Computed values

Rb3AuSn2O3 (space group P-3m1), start: HSE06
functional: G₀W₀@HSE06
least direct gap by G0W0 from HSE06: 2.90 eV
excess of the least direct gap over the band gap by G0W0 from HSE06: 0.25 eV

Li₆NI₃ (space group I4/m)
functional: G₀W₀@HSE06
least direct gap by G0W0 from HSE06: 4.67 eV
excess of the least direct gap over the band gap by G0W0 from HSE06: 0.14 eV

Rb₂LiNbS₄ (space group Fddd), start: HSE06
functional: G₀W₀@HSE06
least direct gap by G0W0 from HSE06: 4.41 eV
excess of the least direct gap over the band gap by G0W0 from HSE06: 0.00 eV

Na₂PdH₆ (space group Fm-3m), start: HSE06
functional: G₀W₀@HSE06
least direct gap by G0W0 from HSE06: 6.30 eV
excess of the least direct gap over the band gap by G0W0 from HSE06: 0.85 eV

Cs₃Bi (space group Fm-3m), start: HSE06
functional: G₀W₀@HSE06
least direct gap by G0W0 from HSE06: 1.83 eV
excess of the least direct gap over the band gap by G0W0 from HSE06: 0.41 eV

Li₄TiO₄ (space group Cmcm)
functional: G₀W₀@HSE06
least direct gap by G0W0 from HSE06: 8.18 eV
excess of the least direct gap over the band gap by G0W0 from HSE06: 0.02 eV

NaSnP (space group P6₃mc)
functional: G₀W₀@HSE06
least direct gap by G0W0 from HSE06: 2.05 eV
excess of the least direct gap over the band gap by G0W0 from HSE06: 0.69 eV

Ca3PCl3 (space group Pm-3m)
functional: G₀W₀@HSE06
least direct gap by G0W0 from HSE06: 4.05 eV
excess of the least direct gap over the band gap by G0W0 from HSE06: 0.00 eV

KIO (space group Cmcm)
functional: G₀W₀@HSE06
least direct gap by G0W0 from HSE06: 3.85 eV
excess of the least direct gap over the band gap by G0W0 from HSE06: 0.30 eV

orthorhombic perovskite NaSbO₃
functional: G₀W₀@HSE06
least direct gap by G0W0 from HSE06: 4.25 eV
excess of the least direct gap over the band gap by G0W0 from HSE06: 0.00 eV
experiment: NaSbO3 (ilmenite, R-3): band gap = 3.6 eV

K₂ZnTe₂ (space group I4/mmm), start: HSE06
functional: G₀W₀@HSE06
least direct gap by G0W0 from HSE06: 3.89 eV
excess of the least direct gap over the band gap by G0W0 from HSE06: 0.20 eV
experiment: K2ZnTe2 (Ibam): band gap = 3.0 eV (powder, optical)

KN₂(NH₂) (space group Cmme), start: HSE06
functional: G₀W₀@HSE06
least direct gap by G0W0 from HSE06: 5.83 eV
excess of the least direct gap over the band gap by G0W0 from HSE06: 0.05 eV

K₄As₂O₇Br₂ (space group C2)
functional: G₀W₀@HSE06
least direct gap by G0W0 from HSE06: 4.91 eV
excess of the least direct gap over the band gap by G0W0 from HSE06: 0.06 eV

CsRb₂KS₄ (space group Pmm2)
functional: G₀W₀@HSE06
least direct gap by G0W0 from HSE06: 4.36 eV
excess of the least direct gap over the band gap by G0W0 from HSE06: 0.16 eV

RbBr3 (space group Pnma), start: HSE06
functional: G₀W₀@HSE06
least direct gap by G0W0 from HSE06: 4.91 eV
excess of the least direct gap over the band gap by G0W0 from HSE06: 0.11 eV

spinel Lu₂CdSe₄, start: HSE06
functional: G₀W₀@HSE06
least direct gap by G0W0 from HSE06: 2.20 eV
excess of the least direct gap over the band gap by G0W0 from HSE06: 0.00 eV

AgHg₂InTe₄ (space group I-42m), start: HSE06
functional: G₀W₀@HSE06
least direct gap by G0W0 from HSE06: 0.59 eV
excess of the least direct gap over the band gap by G0W0 from HSE06: 0.00 eV

K3AuO (space group Pm-3m), start: HSE06
functional: G₀W₀@HSE06
least direct gap by G0W0 from HSE06: 2.23 eV
excess of the least direct gap over the band gap by G0W0 from HSE06: 0.06 eV

Rb2AgAsS4 (space group P-1)
functional: G₀W₀@HSE06
least direct gap by G0W0 from HSE06: 3.61 eV
excess of the least direct gap over the band gap by G0W0 from HSE06: 0.06 eV

Tl2SnS3 (space group C2/m), start: HSE06
functional: G₀W₀@HSE06
least direct gap by G0W0 from HSE06: 2.16 eV
excess of the least direct gap over the band gap by G0W0 from HSE06: 0.00 eV
experiment: band gap = 1.44 eV (monoclinic)

Cs₅Pb₃F₁₅ (space group R3m), start: HSE06
functional: G₀W₀@HSE06
least direct gap by G0W0 from HSE06: 4.83 eV
excess of the least direct gap over the band gap by G0W0 from HSE06: 0.09 eV

CdAs₂ (space group I4₁22), start: HSE06
functional: G₀W₀@HSE06
least direct gap by G0W0 from HSE06: 1.53 eV
excess of the least direct gap over the band gap by G0W0 from HSE06: 0.55 eV

KBa₂GaSe₄ (space group I-42m), start: HSE06
functional: G₀W₀@HSE06
least direct gap by G0W0 from HSE06: 3.68 eV
excess of the least direct gap over the band gap by G0W0 from HSE06: 0.00 eV

rock-salt CsH (space group Fm-3m), start: HSE06
functional: G₀W₀@HSE06
least direct gap by G0W0 from HSE06: 4.85 eV
excess of the least direct gap over the band gap by G0W0 from HSE06: 0.00 eV
experiment: band gap = 4.4 eV (at zero pressure)